DFT results

When Al₂GaIn₄P₇ (R3m, #160) is calculated with GFN1-xTB (tight binding), the Hill-averaged shear modulus G_H is 28.46 GPa, the E_Hill is 75.05 GPa, the elastic constant C11 is 109.7 GPa, the elastic constant C12 is 51.95 GPa, the elastic constant C13 is 43.25 GPa and the elastic constant C33 is 124.2 GPa. We ran GGA-PBEsol on Ag₃AsCa₃P₂ (P6̄, #174) and found that its bulk elastic modulus is 78 GPa. When titanium (P6/mmm, #191) (biaxially strained by +3% in the (101̄0) plane) is calculated with PET-OMAD-S (machine-learned potential), the strain energy is 17.01 meV atom⁻¹ and the average in-plane normal stress (+ tensile, − compressive) is 5.434 GPa. We ran GGA-PBE on AuCuSn₂ (P3̄m1, #164) and found that its elastic constant C13 is 51.82 GPa, its elastic constant C33 is 141.3 GPa, its elastic constant C44 is 34.92 GPa, its Poisson's ratio (Hill) is 0.343, its isotropic aggregate V_P is 3.405 km/s and its isotropic aggregate V_S is 1.663 km/s. When AlCoCuRu (F4̄3m, #216) is calculated with MACE-MPA-0 (machine-learned potential), the Hill-averaged shear modulus G_H is 68.67 GPa, the E_Hill is 182.6 GPa, the elastic constant C11 is 221.9 GPa, the elastic constant C12 is 156.3 GPa, the elastic constant C44 is 112.1 GPa and the Poisson's ratio (Hill) is 0.329. We ran r2SCAN+rVV10 on GeS₂Zn (P4/nmm, #129) (at 2 gigapascals) and found that its average volume per atom is 21.3 Å3/atom. When HfO₆Pb₂Ta (P4/mmm, #123) is calculated with MACE-MPA-0 (machine-learned potential) (remark: without LO-TO splitting), the highest phonon wavenumber at q = 0 (without LO–TO splitting) is 612 cm^-1. Experimentally, BaZrO3 (Pm-3m) has a formation enthalpy of -1780 kJ/mol, or -3.689 eV/atom (298 K, Barin's thermochemical tables). We ran GGA-PBE on cubic BaZrO3 (Pm-3m) (remark: doubtful: it includes the strain energy of another functional's geometry) and found that its formation energy is -3.28 eV/atom. When AgCuLiS₂ (C2/m, #12) is calculated with GGA-PBEsol, the formation energy is -0.27 eV/atom. We ran LDA on IrRu₂ (C2/c, #15) and found that its mean density of states in a window of roughly ±0.2 eV centred on E_F is 0.763 states/eV per atom. When aluminum nitride (P6₃mc, #186) (lattice parameters set to NbN values) is calculated with GGA-PBEsol, the average nearest-neighbour interatomic distance is 1.903 Å and the average Al-site bond length (4 nearest neighbors) is 2.037 Å. When Cu₆Pt (R3̄m, #166) (at 10 gigapascals) is calculated with revTPSS, the mean density of states in a window of roughly ±0.2 eV centred on E_F is 0.316 states/eV per atom.